lead magnoniobate [P3̄m1, trigonal] by revPBE => mean atomic volume 14 Å^3/atom
W₂VCrN₄ [Pmm2, orthorhombic] by DFT (PBE) => mean atomic volume 9 Å^3/atom
Ruddlesden-Popper Ba2SnO4 [I4/mmm], -1.2% biaxial strain in the (001) plane by DFT (PBE) => mean atomic volume 17 Å^3/atom; vs observed: unstrained Ba2SnO4 (I4/mmm): volume 16.17 Å³/atom (diffraction)
TaVC₂ [P6̄m2, hexagonal], P = 3 GPa by RPBE => mean atomic volume 10 Å^3/atom